| compound | symmetry | case | method | remark | result | measured |
|---|---|---|---|---|---|---|
| Hf₄O | No. 15 | tantalum atom occupying a hafnium lattice site (Ta_{Hf}) (14-fold site), on 1 of 24 sublattice sites | BEEF-vdW | - | density of states within about 0.4 eV of the Fermi level 0.615 states/eV per atom | - |
| Ir₂Si | No. 62 | - | AM05 | - | density of states within about 0.4 eV of the Fermi level 0.495 states/eV per atom | - |
| Pb3SSe2 | P21/m | (100) surface, 14.8 Å film | r²SCAN+rVV10 | - | ionization potential 4.95 eV | - |
| PdCuGaO₄ | No. 74 | neutral copper vacancy (V_{Cu}), supercell size: 28 atoms, reference: pure elements | DFT (PBEsol) | - | formation energy 1.44 eV | - |
| Pb₃CdSSe₃ | - | two-dimensional crystal | DFT (r2SCAN) | - | lattice constant a 4.203 Å; lattice constant b 8.451 Å; height between the outermost atoms 3.261 Å | - |
| Zn₅S₂SeTe₂ | No. 8 | chlorine atom occupying a sulfur lattice site (Cl_{S}) (site 1 of 2), on 1 of 6 sublattice sites | DFT (r2SCAN) | - | lattice constant a 13.52 Å; lattice constant b 4.133 Å; lattice constant c 9.962 Å; mean distance from the doped site to its 4 nearest neighbours 2.625 Å; change in volume per atom 2.425 % | - |
| CoAuSn₄ | No. 123 | - | DFT (r2SCAN) | - | volume 22.1 Å³/atom | - |
| RbSr2BiO5 | Immm | (100) surface, 6.3 Å film | HISS+SOC | - | ionization potential 5.72 eV | - |
| Zr₃RhN(110) surface | No. 63 | 12.5 Å thick film | r²SCAN+SOC | doubtful: it includes the strain energy of another functional's geometry | surface energy 2.05 J/m2 | - |
| Ti₃Zn₂N | No. 213 | - | DFT (PBEsol) | without LO-TO splitting | highest zone-center phonon 561 cm-1 | - |
| K₂HgSnSe₄(100) surface | No. 121 | 12.0 Å thick film | DFT (PBEsol) | - | electron affinity 3.89 eV | - |
| post-perovskite magnesium metagermanate | No. 63 | vanadium atom occupying a germanium lattice site, on 1 of 6 sublattice sites | TASK | doubtful | computed widest gap near the Fermi level 1.359 eV | undoped MgGeO3 (Pbca): optical gap = 5.68 eV (polycrystal, 295 K, diffuse reflectance) |
| MgAl2Se4 | I-4 | neutral Al interstitial, 35-atom cell | DD-r²SCANH | doubtful | computed widest gap near the Fermi level 1.309 eV | - |
| BaSr4Ta4O15 | P3m1 | - | hybrid DFT (HSE06) | - | density 7.381 g/cm³; mean distance to the nearest neighbour 2.061 Å; lattice constant a 5.685 Å; lattice constant c 11.67 Å; mean distance from Ba to its 9 nearest neighbours 2.823 Å; mean distance from Sr to its 9 nearest neighbours 2.772 Å | - |
| Ti₃Nb₁₃ | No. 38 | hafnium atom occupying a titanium lattice site (Hf_{Ti}) (next to 12 Nb and 2 Ti), on 1 of 6 sublattice sites | hybrid DFT (HSE06) | doubtful: it includes the strain energy of another functional's geometry | substitution energy 0.04 eV | - |
| ZrMoO4 | I41/amd | (110) surface, 7.0 Å film | TM | - | electron affinity 2.90 eV | - |